1. boron monosulfide in I4/m: r2SCAN (remark: without LO-TO splitting) highest Γ-point phonon frequency 967 cm-1 [lab value: BS (rhombohedral, gamma-GaS type, R-3m): highest zone-centre phonon 1047 cm⁻¹ (powder, 300 K, Raman spectroscopy)]
2. SnZrBa3O6 in R-3c: HSE06 computed band gap E_g 2.21 eV
3. CrVO4H2 in C2/m, temperature: 300: Boltzmann equation in r2SCAN+rVV10 (remark: without scattering by spins) direction-averaged lattice contribution to the thermal conductivity at room temperature from Boltzmann transport theory at the r2SCAN level 52.69 W/m-K, κ_lat along the lowest-conductivity axis (T = 300 K, r2SCAN+rVV10) 26.25 W/m-K, ratio of largest to smallest principal lattice thermal conductivity at room temperature from the phonon Boltzmann equation at the r²SCAN level 2.57
4. ZnNi2Ti in Fm-3m: r2SCAN shear modulus 60 GPa, Young's modulus E 162 GPa
5. Be2ZnTe3 (010) in Cmc21: r2SCAN γ_surf 0.35 J m-2
6. ZnCo3S4 in P3m1: r2SCAN largest atomic magnetic moment 2.25 Bohr magnetons, net magnetization 0.00 T, energetic preference for ferromagnetism over the lowest-lying alternative ordering -152 meV per magnetic atom
7. Al2S3 in I41/amd: HSE06 magnetization M 0.00 μB per atom
8. BiGa2NaKSb7 in Pmn21: r2SCAN volumetric mass density 5.35 g/cm3, energy above the lowest-energy combination of other phases 20 meV per atom, cohesive energy per atom 2.57 eV per atom